Q: What does DFT (PBEsol) give for LiVTe2 (space group P63/mmc)?
A: The density is 6.234 g/cm³, the mean distance to the nearest neighbour is 2.731 Å, the lattice constant a is 3.631 Å, the lattice constant c is 14.61 Å and the mean distance from the V site to its 6 nearest neighbours is 2.680 Å.

Task: estimate the hybrid DFT (HSE06) result for MgBe$_2$Zn$_2$S$_5$ (space group R3m, #160) (R3m ordering, 30% unlike pairs).
Answer: density 3.056 g/cm³, mean distance to the nearest neighbour 2.218 Å, lattice constant a 3.697 Å and lattice constant c 91.81 Å

Q: What does DFT (r2SCAN) give for VRe (space group Imma, #74)?
A: The density is 14.24 g/cm³, the mean distance to the nearest neighbour is 2.604 Å, the lattice constant a is 3.022 Å, the lattice constant b is 4.240 Å, the lattice constant c is 8.634 Å and the mean distance from the Re site to its 8 nearest neighbours is 2.624 Å.

Task: estimate the DFT (PBEsol) result for VFeCoAu (space group Pmmm, #47) (remark: doubtful).
Answer: density 12.06 g/cm³, mean distance to the nearest neighbour 2.560 Å, lattice constant a 3.528 Å, lattice constant b 3.711 Å, lattice constant c 3.815 Å and mean distance from the Au site to its 12 nearest neighbours 2.607 Å

Q: What does DFT (PBEsol) give for Ti$_6$N$_6$TeS$_2$ (space group P$\bar{3}$1m, #162)?
A: The density is 4.959 g/cm³, the mean distance to the nearest neighbour is 2.122 Å, the lattice constant a is 5.864 Å, the lattice constant c is 6.330 Å and the mean distance from the Ti site to its 4 nearest neighbours is 1.995 Å.

Q: What does hybrid DFT (HSE06) give for BaPd$_2$Te$_4$ (space group P2$_1$/m, #11)?
A: The density is 6.444 g/cm³, the mean distance to the nearest neighbour is 2.754 Å, the lattice constant a is 7.346 Å, the lattice constant b is 7.691 Å, the lattice constant c is 8.209 Å and the β of the conventional cell is 107.0 °.

Task: estimate the DFT (PBEsol) result for PbMgSn$_2$SeS$_3$ (space group Cm, #8).
Answer: density 5.644 g/cm³, mean distance to the nearest neighbour 2.714 Å, lattice constant a 13.36 Å, lattice constant b 4.035 Å, lattice constant c 7.160 Å and β of the conventional cell 100.9 °

Q: What does DFT (PBEsol) give for AlIn$_3$S$_4$ (space group Cc, #9)?
A: The density is 4.627 g/cm³, the mean distance to the nearest neighbour is 2.436 Å, the lattice constant a is 7.741 Å, the lattice constant b is 20.87 Å, the lattice constant c is 5.888 Å and the β of the conventional cell is 131.1 °.

Q: What does DFT (r2SCAN) give for Zr$_2$Ta$_2$NbNi (space group C2/m, #12)?
A: The density is 10.28 g/cm³, the mean distance to the nearest neighbour is 2.834 Å, the lattice constant a is 9.257 Å, the lattice constant b is 5.475 Å, the lattice constant c is 5.388 Å and the β of the conventional cell is 124.6 °.

Q: What does DFT (r2SCAN) give for InCuSSe (space group C2/m, #12)?
A: The density is 5.517 g/cm³, the mean distance to the nearest neighbour is 2.379 Å, the lattice constant a is 12.67 Å, the lattice constant b is 3.947 Å, the lattice constant c is 7.052 Å and the β of the conventional cell is 99.04 °.

Task: estimate the DFT (r2SCAN) result for V$_3$Co (space group Pm$\bar{3}$n, #223) (biaxially strained by -2% in the (110) plane).
Answer: density 7.327 g/cm³, mean distance to the nearest neighbour 2.350 Å, shortest distance from V to its first shell of neighbours 2.262 Å, longest distance from V to its first shell of neighbours 2.844 Å and strain normal to the (110) plane 1.653 %

Q: What does DFT (r2SCAN) give for Cs$_2$KRbSe$_6$ (space group Cm, #8)?
A: The density is 4.003 g/cm³, the mean distance to the nearest neighbour is 2.830 Å, the lattice constant a is 10.89 Å, the lattice constant b is 8.119 Å, the lattice constant c is 8.110 Å and the β of the conventional cell is 90.17 °.

Task: estimate the DFT (r2SCAN) result for GeSb (space group Pmna).
Answer: density 6.661 g/cm³, mean distance to the nearest neighbour 2.833 Å, lattice constant a 5.589 Å, lattice constant b 21.95 Å, lattice constant c 3.161 Å and mean distance from the Ge site to its 6 nearest neighbours 2.828 Å

Q: What does DFT (PBEsol) give for BaCa$_3$Ge$_4$O$_{12}$ (space group Pm, #6)?
A: The density is 5.662 g/cm³, the mean distance to the nearest neighbour is 2.008 Å, the lattice constant a is 5.361 Å, the lattice constant b is 7.549 Å, the lattice constant c is 5.362 Å and the β of the conventional cell is 90.32 °.

Task: estimate the DFT (r2SCAN) result for Zr$_3$Ga$_2$ (space group P4/mbm, #127).
Answer: density 6.888 g/cm³, mean distance to the nearest neighbour 2.714 Å, lattice constant a 7.333 Å, lattice constant c 3.704 Å and mean distance from the Ga site to its first shell of neighbours 2.544 Å
Experimentally, it has a = 7.349, c = 3.692 Å (diffraction).

Task: estimate the DFT (PBEsol) result for ZrNi$_4$In (space group F$\bar{4}$3m, #216).
Answer: density 9.187 g/cm³, mean distance to the nearest neighbour 2.553 Å, lattice constant a 6.831 Å and mean distance from the Zr site to its 16 nearest neighbours 2.864 Å